Simulation summary

Task: estimate the PET-OMAD-S (machine-learned potential) result for NaCl-type rubidium bromide.
Answer: Poisson's ratio (Hill average) 0.269, longitudinal speed of sound in a polycrystal 2.505 km/s, transverse speed of sound in a polycrystal 1.408 km/s and elastic Debye temperature 136.3 K
As measured, it has a Poisson's ratio of 0.267 (298.15 K), a longitudinal speed of sound of 2.58 km/s (B1, polycrystal), a transverse speed of sound of 1.387 km/s (rock salt, single crystal, 295 K, Hill average of single-crystal constants, ultrasonic pulse) and a Debye temperature of 131 K (calorimetric, low-temperature limit).

Q: What does PBEsol give for MgZnO2 (space group P-4m2) (ε_biax = -2% in the (100) plane)?
A: The Poisson's ratio (Hill average) is 0.373, the longitudinal speed of sound in a polycrystal is 6.685 km/s, the transverse speed of sound in a polycrystal is 3.005 km/s and the elastic Debye temperature is 446.2 K.

Q: What does PBE give for rock-salt KCl (space group Fm-3m)?
A: The Poisson's ratio (Hill average) is 0.263, the longitudinal speed of sound in a polycrystal is 3.890 km/s, the transverse speed of sound in a polycrystal is 2.205 km/s and the elastic Debye temperature is 228.7 K.
In the lab, it shows a Poisson's ratio of 0.278 (NaCl structure, polycrystal, 298 K, Voigt-Reuss-Hill average of single-crystal constants, from single-crystal elastic constants), a longitudinal speed of sound of 3.88 km/s (sylvite), a transverse speed of sound of 2.196 km/s (rock salt, single crystal, 298 K, Hill average of single-crystal elastic constants, ultrasonic pulse) and a Debye temperature of 230 K (low-temperature value).

Q: What does PBEsol give for zinc-blende CdSe (space group F-43m)?
A: The Poisson's ratio (Hill average) is 0.365, the longitudinal speed of sound in a polycrystal is 3.610 km/s, the transverse speed of sound in a polycrystal is 1.667 km/s and the elastic Debye temperature is 183.6 K.
In experiments on CdSe (P63mc), the Poisson's ratio is 0.37, the longitudinal speed of sound is 3.63 km/s, the transverse speed of sound is 1.54 km/s (300 K) and the Debye temperature is 181 K.

Task: estimate the PBEsol result for gold(I) sulfide (space group Pn-3m).
Answer: Poisson's ratio (Hill average) 0.479, longitudinal speed of sound in a polycrystal 2.966 km/s, transverse speed of sound in a polycrystal 0.599 km/s and elastic Debye temperature 70.73 K

Q: What does PBEsol give for C15 LaPt2?
A: The Poisson's ratio (Hill average) is 0.309, the longitudinal speed of sound in a polycrystal is 4.165 km/s, the transverse speed of sound in a polycrystal is 2.192 km/s and the elastic Debye temperature is 271.8 K.
As measured, it has a Debye temperature of 236 K.

Task: estimate the PBE result for tungsten.
Answer: Poisson's ratio (Hill average) 0.300, longitudinal speed of sound in a polycrystal 5.142 km/s, transverse speed of sound in a polycrystal 2.748 km/s and elastic Debye temperature 363.1 K
When it is measured, the Poisson's ratio is 0.28 (polycrystal, 295 K), the longitudinal speed of sound is 5410 m/s, the transverse speed of sound is 2890 m/s (298 K, annealed) and the Debye temperature is 310 K (bcc, mean value).

Task: estimate the PBEsol result for W2IrCu (space group Pmm2).
Answer: Poisson's ratio (Hill average) 0.326, longitudinal speed of sound in a polycrystal 5.076 km/s, transverse speed of sound in a polycrystal 2.581 km/s and elastic Debye temperature 355.7 K

Task: estimate the PBEsol result for zinc-blende InP (space group F-43m).
Answer: Poisson's ratio (Hill average) 0.292, Vickers hardness (empirical estimate) 4.874 GPa, longitudinal speed of sound in a polycrystal 4.797 km/s, transverse speed of sound in a polycrystal 2.599 km/s and elastic Debye temperature 294.0 K
In the lab, it shows a Poisson's ratio of 0.36, a microindentation hardness of 430 kgf/mm², or 4.22 GPa (zinc blende, 20 g load, PMT-3 microhardness tester), a longitudinal speed of sound of 5.13 km/s (zincblende, 300 K), a transverse speed of sound of 3.08 km/s and a Debye temperature of 420 K (cubic, 300 K).

Task: estimate the PBEsol result for boron nitride (space group F-43m) (ε_biax = +1% in the (001) plane).
Answer: Poisson's ratio (Hill average) 0.114, longitudinal speed of sound in a polycrystal 15.86 km/s, transverse speed of sound in a polycrystal 10.47 km/s and elastic Debye temperature 1882 K
When unstrained BN (cubic, F-43m) is measured, the Poisson's ratio is 0.15. When unstrained BN (zinc blende, F-43m) is measured, the longitudinal speed of sound is 16000 m/s (orientational average, inelastic X-ray scattering). When unstrained BN (zincblende, F-43m) is measured, the transverse speed of sound is 10780 m/s (orientational average, from measured elastic moduli) and the Debye temperature is 1700 K.

Task: estimate the PBEsol result for AgCuIn2 (space group Pmm2).
Answer: Poisson's ratio (Hill average) 0.406, longitudinal speed of sound in a polycrystal 3.309 km/s, transverse speed of sound in a polycrystal 1.315 km/s and elastic Debye temperature 167.3 K

Task: estimate the PBEsol result for scandium arsenide (space group Fm-3m) (cell parameters taken from ScS).
Answer: Poisson's ratio (Hill average) 0.298, longitudinal speed of sound in a polycrystal 6.702 km/s, transverse speed of sound in a polycrystal 3.592 km/s and elastic Debye temperature 463.6 K